crystal  space group  case  method  remark  magnetization M [μB per atom]  experimental value
Fe3InPt4  Pmmm  using the Fe3Pt4Al cell parameters  PBEsol  -  1.18  -
CoFe4Ni15  P4/mmm  pressure: 6 GPa  r2SCAN  -  1.26  -
fcc Fe  Fm-3m  -1.5% uniaxial strain along [110]  HSE06  -  2.95  Fe (fcc, Fm-3m): saturation moment per atom 2.5 μB (film, metastable fcc, epitaxial, high-spin, lattice constant 3.65 A)
CoNiSi2V2  P-4m2  (001) in-plane biaxial strain of +1%  optB88-vdW  doubtful  0.11  -
O3ScV  P6_3/mmc  -  LDA  -  0.40  -
AuCoRh6  P4/mmm  -  BEEF-vdW  not the ground state  0.00  -
CrNaTe2  R-3m  -  HSE06  -  0.75  CrNaTe2 (P-3m1): saturation moment per atom 0.65 μB (single crystal, in a saturating field, 2 K, SQUID magnetometry)
B6Co21Mn2  Fm-3m  pressure: 1.5 GPa  r2SCAN  -  1.24  -
CoSc3Zn2  P4/mmm  -  vdW-DF-cx  -  0.00  -
Co4Ga2NiRh  R-3m  -  r2SCAN  -  0.95  -
Co4NiSi4V3  Pm  -  PBEsol  -  0.11  -
AgCr2Se4  Fd-3m  UUDD spin arrangement  r2SCAN  -  0.00  -
trigonal FeGa2S4  -  AFM, alternating (0001) planes  LDA  -  0.00  -
Co2NiPt  P4/mmm  (001) in-plane biaxial strain of -0.8%  PBEsol  -  1.14  -
VPd3  P63/mmc  -  r2SCAN  -  0.32  -
Pb2Cu2Cr2TeS5  Pm  -  mBJ  -  0.50  -